| Compound | Symmetry | System | observed | Functional | Remark | Result |
|---|---|---|---|---|---|---|
| (010) ordered Ge$_{0.5}$Si$_{0.5}$O$_2$ surface | Cmmm, No. 65 | 12.3-Å-thick slab | - | HSE06@PBE | - | E$_{vac}$ − E$_{VBM}$ 9.1 eV |
| Sc$_2$TiSiO$_7$ | Cm, No. 8 | - | - | DFT (PBEsol) | - | calculated largest eigenvalue gap in the neighborhood of the Fermi level 3.986 eV; calculated occupied-unoccupied gap 3.986 eV |
| monoclinic CoGe | - | - | - | DFT-LDA | doubtful: it includes the strain energy of another functional's geometry | formation energy from the elements -0.2 eV/atom |
| Cd$_2$HgZn$_2$S$_5$ | R3m, No. 160 | - | - | Stillinger-Weber (force field) | - | stiffness matrix element C44 29.45 GPa; isotropic Poisson ratio (VRH) 0.304; longitudinal wave velocity of the polycrystalline aggregate 4.883 km s⁻¹; polycrystalline transverse sound velocity 2.590 km s⁻¹; θ$_D$ from elastic constants 304.2 K |
| Ba | Fm-3m | (111) surface, 3.6 Å film | Ba (bcc, Im-3m): work function 2.5 eV (photoelectric) | DFT-LDA | - | WF 2.5 eV |
| Fe$_5$Co$_2$MnPtNi | Pm, No. 6 | - | - | DFT (PBEsol) | - | average volume per atom 11 Å3/atom |
| (010) CoNiSi$_2$ surface | Pmc2$_1$, No. 26 | 17.3-Å-thick slab | - | DFT (PBEsol) | - | mean density of states in a window of roughly ±0.2 eV centred on E$_F$ 0.424 states/eV per atom |
| (010) Fe$_3$Co surface | Cmmm, No. 65 | 4.0-Å-thick slab | - | DFT (PBE) | - | WF 4.8 eV |
| Ti$_3$CoPd$_2$Ge$_3$ | Amm2, No. 38 | - | - | DFT (PBE) | - | average volume per atom 15 Å3/atom |
| ordered MoS$_{1.5}$Se$_{0.5}$ | C2/m, No. 12 | 2D form, 1-layer | MoS1.5Se0.5 (alloy, P63/mmc): optical gap 1.79 eV (1 layer, photoluminescence) | DFT-LDA | - | calculated band gap 1.8 eV |
| ReAg$_2$Cl$_6$ | R$\bar{3}$, No. 148 | - | - | r2SCAN+rVV10 | - | magnetic moment 0.3 μ_B/atom |
| Li$_2$Au$_3$Sn | C2/m, No. 12 | - | - | DFT (PBE) | - | minimum nearest-neighbour distance 2.758 Å |
| Cu$_3$TaSe$_4$ | P$\bar{4}$3m, No. 215 | - | band gap 2.35 eV (sulvanite) | HSE06 hybrid DFT | - | calculated band gap 2.5 eV |
| BaSrHf2O6 | #121 | (100)-oriented surface, 8.8 Å film | - | vdW-DF-C09 | doubtful: it includes the strain energy of another functional's geometry | E$_{surf}$ 1.6 J m⁻² |
| (110) NaCl-type RbH surface | - | 16.8-Å-thick slab | - | PBE+D4 | - | E$_{vac}$ − E$_{CBM}$ 0.8 eV |
| ScNi$_4$N$_5$ | P4/mmm, No. 123 | - | - | MACE-MPA-0 (machine-learned potential) | - | average volume per atom 14 Å3/atom |
| hexagonal InN | - | $\mathrm{C_{N}}$, 1-in-18 replacement | - | TPSS | doubtful: the moment doesn't fit the electron count, so bands are partly filled on this k-mesh | calculated occupied-unoccupied gap 0.000 eV |
| ZrSiS | P4/nmm, No. 129 | neutral $\mathrm{V_{Si}}$, 24-atom simulation cell, with respect to the elemental phases | - | DFT (PBEsol) | - | E$_f$ 2.2 eV |
| CuP$_2$ | P2$_1$/c, No. 14 | - | volume 16.14 Å³/atom (diffraction) | DFT (PBEsol) | - | average volume per atom 16 Å3/atom |
| (110) body-centered cubic Mo surface | - | 6.6-Å-thick slab | work function 4.95 eV ((110) face) | r2SCAN+D3(BJ)-ATM | - | WF 4.7 eV |
| WSSe | R3m | sheet, 2 layers | - | PBE0@PBE | doubtful | E$_{vac}$ − E$_{CBM}$ 2.7 eV |
| (110) MoRu surface | Pm$\bar{3}$m, No. 221 | 6.6-Å-thick slab | - | DFT (PBE) | - | E$_{surf}$ 2.0 J m⁻² |
| TaTi$_3$N$_4$ | P$\bar{3}$m1, No. 164 | neutral $\mathrm{V_{Ta}}$, supercell size: 32 atoms | - | DFT (PBE) | - | mean density of states in a window of roughly ±0.4 eV centred on E$_F$ 0.595 states/eV per atom |
| (11$\bar{2}$0) SnGeSeTe surface | R3m, No. 160 | 6.3-Å-thick slab | - | HSE06 hybrid DFT | - | calculated band gap 0.9 eV |